rev-vdW-DF2 predicts that TaNi6Ga (space group P4/mmm) has a V/N of 11.7 Å3/atom. DFT-PBEsol predicts that MgTiCuPt intermetallic (space group F4̄3m) has a V/N of 14.8 Å3/atom. DFT-PBEsol gives ordered BeSi₀.₅Ge₀.₅P₁.₅Sb₀.₅ (space group P1) a V/N of 18.6 Å3/atom. When O3PbSi (P2/c) is measured, the volume is 14.93 Å³/atom (diffraction). DFT (r2SCAN) predicts that O₃PbSi (space group Pm3̄m) has a V/N of 10.2 Å3/atom. DFT (r2SCAN) predicts that MgHfN₂ (magnesium hafnium nitride) (space group Pnma) has a V/N of 13.0 Å3/atom. DFT (r2SCAN) predicts that BrClCs₄H₂ (space group P2/m) (at p = 6 GPa) has a V/N of 28.7 Å3/atom. DFT (r2SCAN) predicts that rock-salt InSe (space group Fm3̄m) (uniaxial strain ε = +3% along [001]) has a V/N of 25.4 Å3/atom. DFT-PBEsol predicts that GeMgN₂ (space group I4̄2d) (ε_biax = -3.6% in the (110) plane) has a V/N of 11.3 Å3/atom.